Mo3Co3N (Fd-3m): calculated and measured properties

Bulk modulus: calculated: r2SCAN+rVV10 264 GPa; r²SCAN 257 GPa | expt.: 350 GPa (powder, X-ray diffraction in a diamond anvil cell)